First-principles data

tetragonal Rb₂SbOF₅ (space group No. 107) | r2SCAN shifted to the HSE06 gap | n(0): 1.47 | electronic part of the relative permittivity (εel): 2.15 | n(589 nm): 1.48 | long-wavelength birefringence: 0.038 | birefringence Δn at 589 nm: 0.041 | Abbe value: 66
rhombohedral BaMn(SO₄)₂ (space group No. 148) | r2SCAN+U shifted to the HSE06 gap | n(0): 1.68 | electronic part of the relative permittivity (εel): 2.81 | n(589 nm): 1.69 | long-wavelength birefringence: 0.016 | birefringence Δn at 589 nm: 0.016 | Abbe value: 74
hexagonal SnS₂ (tin sulfide) (space group No. 194) | r2SCAN+rVV10 shifted to the HSE06 gap | n(0): 2.44 | electronic part of the relative permittivity (εel): 5.97 | n(589 nm): 2.58 | long-wavelength birefringence: 0.212 | birefringence Δn at 589 nm: 0.263 | optical absorption edge at 1 μm⁻¹ (direct transitions only): 2.93 eV [experimental value: SnS2 (CdI2 type, P-3m1): size of the birefringence = 0.69 (single crystal, at 690 nm); SnS2 (P-3m1): refractive index = 2.85 (in the basal plane), electronic permittivity = 7.6 (in the basal plane)]
Pb3ZrF10 (space group Cmcm) | r2SCAN shifted to the HSE06 gap with spin–orbit coupling | n(0): 1.80 | electronic part of the relative permittivity (εel): 3.24 | n(589 nm): 1.83 | long-wavelength birefringence: 0.022 | birefringence Δn at 589 nm: 0.022 | Abbe value: 39
monoclinic NdBiO₄ (neodymium bismuth oxide) (space group No. 13) | r2SCAN shifted to the HSE06 gap | n(0): 2.23 | electronic part of the relative permittivity (εel): 4.98 | n(589 nm): 2.42 | long-wavelength birefringence: 0.072 | birefringence Δn at 589 nm: 0.058 | optical absorption edge at 1 μm⁻¹ (direct transitions only): 2.27 eV
monoclinic K₃Bi₂ScS₆ (potassium bismuth scandium sulfide) (space group No. 12) | r2SCAN shifted to the HSE06 gap with spin–orbit coupling | n(0): 2.69 | electronic part of the relative permittivity (εel): 7.25 | n(589 nm): 3.17 | long-wavelength birefringence: 0.349 | birefringence Δn at 589 nm: 0.667 | optical absorption edge at 1 μm⁻¹ (direct transitions only): 2.34 eV
triclinic Ca₃LaCr₂Ti₂O₁₂ (space group No. 1) | r2SCAN+U shifted to the HSE06 gap | n(0): 2.69 | electronic part of the relative permittivity (εel): 7.21 | n(589 nm): 1.66 | long-wavelength birefringence: 0.742 | birefringence Δn at 589 nm: 1.224 | optical absorption edge at 1 μm⁻¹ (direct transitions only): 1.49 eV
Tl6AtBr5 (space group C2/m) | r2SCAN shifted to the HSE06 gap with spin–orbit coupling | n(0): 2.38 | electronic part of the relative permittivity (εel): 5.64 | n(589 nm): 2.68 | long-wavelength birefringence: 0.023 | birefringence Δn at 589 nm: 0.034 | optical absorption edge at 1 μm⁻¹ (direct transitions only): 2.22 eV